When rhombohedral Mo2Ti2Nb3 [No. 166] is calculated with HISS, the calculated band gap is 0.00 eV.

When tetragonal CuFeNb4 [No. 127] (SL with (m, n) = (2, 2)) is calculated with DFT-PBEsol, the calculated band gap is 0.00 eV.

Measurements on SnO2 (tetragonal, P42/mnm) find a band gap of 3.6 eV. We ran DFT-PBEsol on tetragonal SnO2 [No. 137] (remark: doubtful: two programs disagree under PBEsol) and found that its calculated band gap is 0.89 eV.

We ran HSE12s on tetragonal Ni2YGe2 [No. 129] and found that its calculated band gap is 0.00 eV.

Experiment gives In2Au (Fm-3m) a band gap of 0 eV (a metal, no gap). We ran DFT-HSE06 on hexagonal In2Au [No. 194] and found that its calculated band gap is 0.00 eV.

Measurements on ZrO2 (P21/c) find a band gap of 5.5 eV. We ran DFT (LDA) on anatase-type ZrO2 [I41/amd] and found that its calculated band gap is 3.85 eV.

When tetragonal AuCoCaGe2 [No. 119] is calculated with DFT-HSE06, the calculated band gap is 0.00 eV.

When tetragonal CoRu2Sc3 [No. 123] is calculated with DFT-PBEsol, the calculated band gap is 0.00 eV.

When Ru2NiAl [Fm-3m] is calculated with TM, the calculated band gap is 0.00 eV.

When orthorhombic Ni2CoFeZr2Hf2 [No. 38] (SL with (m, n) = (2, 2)) is calculated with r²SCAN+rVV10, the calculated band gap is 0.00 eV.

When tetragonal TiGeO4 [No. 141] is calculated with GW (G0W0 from r²SCAN), the calculated band gap is 4.53 eV.

When tetragonal Ga2Co2Sc [No. 139] is calculated with DFT-HSE06, the calculated band gap is 0.00 eV.

When tetragonal SnNiN2 [No. 122] is calculated with DFT-HSE06 (remark: doubtful: a missing or small moment may come from starting with too little spin, or none), the calculated band gap is 0.00 eV.

When tetragonal AlWMoNb [No. 123] (SL with (m, n) = (1, 1)) is calculated with r²SCAN+SOC, the calculated band gap is 0.00 eV.

When GdErB3C2 [Pmmm] (2 + 2 superlattice) is calculated with DFT-PBEsol, the calculated band gap is 0.00 eV.

We ran HSE06+D3(BJ) on monoclinic HgCdO2 [No. 14] (SL with (m, n) = (2, 2)) and found that its calculated band gap is 1.11 eV.